{"compound": "tetragonal zinc chromite", "space_group": "I41/amd, No. 141", "method": "DFT (PBE)", "effective mass of electrons [mₑ]": 0.92}
{"compound": "rhombohedral Zn2TiSnO6", "space_group": "R3, No. 146", "method": "vdW-DF2", "theoretical smallest direct gap [eV]": 2.966}
{"compound": "orthorhombic K2Au3", "space_group": "Immm, No. 71", "system": "(001) in-plane biaxial strain of +1.2%", "method": "r2SCAN+D3(BJ)", "theoretical band gap [eV]": 0.00}
{"compound": "monoclinic IrNiGeSi", "space_group": "Pm, No. 6", "system": "(001) in-plane biaxial strain of -1.5%", "method": "PET-MAD-S 1.6 (machine-learned potential)", "volume [Å^3/atom]": 13.6}
{"compound": "monoclinic Al3Cu5", "space_group": "P2/m, No. 10", "method": "SevenNet-0 (machine-learned potential)", "volume [Å^3/atom]": 12.8}
{"compound": "Au", "space_group": "Fm-3m", "method": "r2SCAN meta-GGA", "compression modulus [GPa]": 154, "experiment": "bulk modulus = 167 GPa (fcc, commercial purity)"}
{"compound": "tetragonal PbWSe4", "space_group": "I41/a, No. 88", "method": "DFT (PBEsol)", "remark": "without LO-TO splitting", "maximum zone-center phonon frequency (no LO-TO splitting) [cm⁻¹]": 296}
{"compound": "monoclinic La2NiVO6", "space_group": "P21/c, No. 14", "method": "r2SCAN meta-GGA", "theoretical Eg sampled on the k-grid (possibly larger than the full-zone gap, set to 0 when less than 0.1 eV) [eV]": 0.63}
{"compound": "Pt2ZrTiS8", "system": "atomically thin sheet", "method": "rVV10", "remark": "doubtful", "effective mass of electrons [mₑ]": 0.46}
{"compound": "Sc3AlN4", "space_group": "Pm", "method": "SevenNet-l3i5 (machine-learned potential)", "compression modulus [GPa]": 144}
{"compound": "cubic dinickel silicide", "space_group": "Fm-3m, No. 225", "method": "DFT (PBE)", "D_calc [g/cc]": 6.422, "average distance from each atom to its closest neighbor [Å]": 2.303, "a [Å]": 5.319, "average distance from the Ni site to its 4 nearest neighbors [Å]": 2.303, "experiment": "Ni2Si (orthorhombic, Pnma): density = 7.4 g/cm³ (298 K)"}
{"compound": "orthorhombic Pb2Ru2N3F3", "space_group": "Fmm2, No. 42", "method": "AM05", "N(E) within ~0.2 eV of EF [states/eV per atom]": 0.236}
{"compound": "rhombohedral scandium orthoaluminate", "space_group": "R-3c, No. 167", "system": "under 15 GPa pressure", "method": "PBEsol0", "theoretical band gap [eV]": 6.65}
{"compound": "rhombohedral In2CTe", "space_group": "R3m, No. 160", "system": "[0001] axis strained uniaxially by -0.75%", "method": "DFT (PBE)", "volume [Å^3/atom]": 25.3}
{"compound": "CuRh2Se4", "space_group": "Fd-3m", "system": "at 20 GPa", "method": "rSCAN", "N(E) within ~0.4 eV of EF [states/eV per atom]": 0.390}
{"compound": "monoclinic Sc4Al3N7", "space_group": "C2/m, No. 12", "method": "PET-OMat-S (machine-learned potential)", "volume [Å^3/atom]": 10.3}
{"compound": "hexagonal caesium magnesium bromide", "space_group": "P63/mmc, No. 194", "system": "in the CsCdBr3 lattice", "method": "DFT (PBEsol)", "remark": "without LO-TO splitting", "maximum zone-center phonon frequency (no LO-TO splitting) [cm⁻¹]": 308}
{"compound": "orthorhombic Pb3Si2C3", "space_group": "Amm2, No. 38", "method": "PET-OMAD-S (machine-learned potential)", "remark": "doubtful: it relaxed to a cell whose proportions differ from the given one's by over 8%", "lowest zone-center optical phonon frequency (negative if imaginary) [cm⁻¹]": -80.02}
{"compound": "SrFI", "space_group": "P63/mmc", "method": "DFT (PBE)", "volume [Å^3/atom]": 27.0}
{"compound": "WReS3Se", "system": "atomically thin sheet", "method": "r2SCAN meta-GGA", "average distance from each atom to its closest neighbor [Å]": 2.409, "thickness d from the bottommost to the topmost atom [Å]": 3.228, "a [Å]": 3.314, "lattice parameter b [Å]": 5.537, "average distance from the Re site to its 6 nearest neighbors [Å]": 2.413}
{"compound": "hexagonal silicon(IV) selenide", "space_group": "P6222, No. 180", "method": "HSE06@PBE", "theoretical smallest direct gap [eV]": 1.846}
{"compound": "hexagonal GeHfO4", "space_group": "P63mc, No. 186", "method": "SevenNet-0+D3(BJ) (machine-learned potential)", "remark": "without LO-TO splitting", "maximum zone-center phonon frequency (no LO-TO splitting) [cm⁻¹]": 1023}
{"compound": "monoclinic Hf3NbC2N2", "space_group": "Cm, No. 8", "system": "[001] axis strained uniaxially by -3%", "method": "DFT (PBE)", "N(E) within ~0.2 eV of EF [states/eV per atom]": 0.292, "ΔE vs. the undeformed cell [meV/atom]": 14.43, "σ (uniaxial, tension positive) [GPa]": -13.10}
{"compound": "SbSeI", "space_group": "Pnma", "method": "PBE+D3(BJ)", "longest I–neighbour distance in the first coordination sphere [Å]": 3.153}
{"compound": "monoclinic Mg2ScGa3O8", "space_group": "Cm, No. 8", "system": "(001) in-plane biaxial strain of +0.75%", "method": "DFT-LDA", "effective mass of electrons [mₑ]": 0.29}
{"compound": "rhombohedral Cs2In2Br3F3", "space_group": "R3m, No. 160", "system": "(0001) in-plane biaxial strain of +3.6%", "method": "DFT-LDA", "perpendicular strain ε⊥ along the (0001) normal [%]": -2.613}
{"compound": "sodalite-type magnesium monoxide", "method": "rigid-ion Morse (force field)", "volume [Å^3/atom]": 15.0, "experiment": "MgO (Fm-3m): volume = 9.34 Å³/atom (diffraction)"}
{"compound": "Hf3ZrO8", "space_group": "P-4m2", "method": "DFT (PBEsol)", "effective mass of electrons [mₑ]": 0.92}
{"compound": "monoclinic ordered TiGe0.25Si1.75", "space_group": "C2, No. 5", "system": "[001] axis strained uniaxially by -1.2%", "method": "DFT (PBE)", "longest Ge–neighbour distance in the first coordination sphere [Å]": 2.820, "average Poisson strain [%]": 0.219}
{"compound": "cubic lithium rhenate(VII)", "space_group": "Fd-3m, No. 227", "method": "DFT (PBE)", "lowest zone-center optical phonon frequency (negative if imaginary) [cm⁻¹]": 69.89}
{"compound": "monoclinic ScAlB2N4", "space_group": "Pm, No. 6", "method": "DFT-LDA", "theoretical smallest direct gap [eV]": 2.354}
{"compound": "fluorite-type strontium dichloride", "system": "(001) in-plane biaxial strain of +2%", "method": "r2SCAN+D3(BJ)-ATM", "volume [Å^3/atom]": 29.0, "experiment": "unstrained SrCl2 (Fm-3m): volume = 28.30 Å³/atom (diffraction)"}